DFT results

SrFeIrO5 (#2)
functional: r²SCAN+U
energy of formation: -1.79 eV/atom

Zn2NI (#62)
functional: r2SCAN
elastic constant (C44): 24.4 GPa
elastic constant (C55): 39.0 GPa
elastic constant (C66): 15.1 GPa

C12H16Cl2CuN4O2 (#2)
functional: r²SCAN+rVV10
volume: 9.6 Å³/atom
experimental value: volume 10.06 Å³/atom (123 K, diffraction)

Fe12NiGe3 (#221)
functional: r2SCAN
reflectance (450 nm): 54 %
reflectance (550 nm): 60 %
reflectance (633 nm): 53 %
reflectance (650 nm): 53 %

CaAg2O4 (#88)
functional: r2SCAN
distance to the next valence band: 0.00 eV

Y3PtAl5 (#189)
functional: r2SCAN
shear modulus: 67.6 GPa
Young's modulus: 163 GPa
Poisson ratio: 0.21
density: 5.35 g/cm³
hydrostatic bulk modulus: 92.1 GPa
universal anisotropy index: 0.32

fresnoite-type Rb2V3O8
functional: r²SCAN+U
electrons per atom (filled shells, Rb 4p): 6.0
band centre from the valence band top (filled shells, Rb 4p): -10.11 eV
electrons per atom (filled shells, V 3d): 3.0
band centre from the valence band top (filled shells, V 3d): -4.56 eV
electrons per atom (filled shells, O 2p): 4.8
band centre from the valence band top (filled shells, O 2p): -3.85 eV

Sc6Ni5Pt (#65)
functional: r2SCAN
reflectance (450 nm): 35 %
reflectance (550 nm): 32 %
reflectance (633 nm): 41 %
reflectance (650 nm): 44 %

Na2FeRhO4 (#10)
functional: r²SCAN+U
hole mass (along a): 1.4 m_e
hole mass (along b): 1.9 m_e
hole mass (normal to the ab plane): 46 m_e

Y5Al2Te (#140)
functional: r2SCAN
bulk modulus: 55 GPa

C10H10N4O3 (#5)
functional: r²SCAN+rVV10
electron mass (along b): 5.8 m_e
electron mass (along a): 6.6 m_e

LaIrSn (#62)
functional: r2SCAN
electrons per atom (filled shells, La 5d): 2.2
band centre from the Fermi level (filled shells, La 5d): -2.65 eV
electrons per atom (filled shells, La 4f): 0.2
band centre from the Fermi level (filled shells, La 4f): -1.88 eV
electrons per atom (filled shells, Ir 5d): 8.1
band centre from the Fermi level (filled shells, Ir 5d): -2.51 eV

FeRuAl2 (#123)
functional: r2SCAN
volume: 12.9 Å³/atom

Y2Rh5ZnGe2 (#127)
functional: r2SCAN
absorption of a small sphere in water (400 to 700 nm): 18 μm²/μm³
absorption of a small sphere in water (700 to 1350 nm): 4.5 μm²/μm³

MgZrPd2Bi2 (#122)
functional: r2SCAN
electrons per atom (filled shells, Zr 4d): 2.9
band centre from the Fermi level (filled shells, Zr 4d): -2.72 eV
electrons per atom (filled shells, Pd 4d): 9.3
band centre from the Fermi level (filled shells, Pd 4d): -4.09 eV
electrons per atom (filled shells, Bi 6s): 1.7
band centre from the Fermi level (filled shells, Bi 6s): -11.76 eV

rubidium manganese bromide (#185)
functional: r²SCAN+U+rVV10
mean Bader charge (Rb): 0.88 e
mean Bader charge (Mn): 1.34 e
mean Bader charge (Br): -0.74 e